How well do first-principles methods describe Na3MoO3N (Pmn21)?

Volume: calculated: r2SCAN 15.68 Å³/atom; PBE 16.38 Å³/atom | experiment: 15.96 Å³/atom (diffraction)